Calculated properties

compound; space group; case; experiment; theory; result
triclinic AgBr2; P-1; -; -; r²SCAN+rVV10; computed band gap 0.0 eV
triclinic Li3Nb3TeO12; P1; -; -; r²SCAN, of the electrons alone, at long wavelengths; "birefringence 0.037; refractive index 2.198"
orthorhombic YAlC; Cmcm; -; -; optB86b-vdW; volume 16 Å³/atom
monoclinic Cu2ZrTe2Se; C2/m; -; -; HSE06 hybrid DFT; "computed least direct gap 0.99 eV; computed band gap with spin-orbit coupling 0.69 eV; density 6.27 g/cm³; energy above competing phases -4 meV/atom"
cubic ordered In0.75Al0.25Sb; P-43m; (210)-oriented surface; -; r2SCAN meta-GGA; surface energy 0.6 J/m2
hexagonal SrIn2As2; P6_3/mmc; (10-10)-oriented surface; -; r2SCAN meta-GGA; surface energy 0.6 J/m2
triclinic Pb3(BO3)2; P-1; -; -; r2SCAN meta-GGA; computed Kane energy of the transition across the least direct gap 0.05 eV
monoclinic Na4Mn5O12; C2; -; -; r2SCAN meta-GGA; volume 11 Å³/atom
trigonal ordered ZnSe0.8S0.2; P3m1; -; -; r²SCAN+rVV10; "density 5.14 g/cm³; energy above competing phases 12 meV/atom; cohesive energy 3.08 eV/atom"
tetragonal Ta5W3; P4/mmm; wavelength: 1800, thickness: 10; -; r²SCAN+rVV10; "yellowness b* 2; chroma C* 2; share of sunlight that a flat surface absorbs 36 %; transmittance of daylight through a film 10 nm thick 22 %; width of the hyperbolic range of photon energy 0.00 eV; contrast of the reflectance between polarisations at 1800 nm 11 points"
tetragonal ordered Hf0.2Zr0.8C; I4/mmm; -; -; r2SCAN meta-GGA; volume 13 Å³/atom
Gd3BiO3; C2/m; -; -; r2SCAN meta-GGA; "shear modulus 44 GPa; Young's modulus 114 GPa"
defect chalcopyrite CdIn2Se4; I-4; -; -; HSE06 hybrid DFT; least vertical distance from the electrons' band to the next, near its edge, in HSE06, up to 5 eV 1.78 eV
elpasolite Cs2NaInF6; -; -; -; r2SCAN meta-GGA; "largest acousto-optic figure of merit for longitudinal sound 2.14 10⁻¹⁵ s³/kg; largest Brillouin figure n⁷p²/ρv 43.5 10⁻⁹ m² s/kg; change of the mean refractive index with pressure 8.61 10⁻³ per GPa; largest stress-optic coefficient 0.86 per TPa"
tetragonal Cu8Si; I4/mmm; (411)-oriented surface; -; r²SCAN+rVV10; surface energy 1.9 J/m2
half-Heusler TiNiSn; F-43m; -; volume = 17.44 Å³/atom (diffraction); r²SCAN+rVV10; volume 17 Å³/atom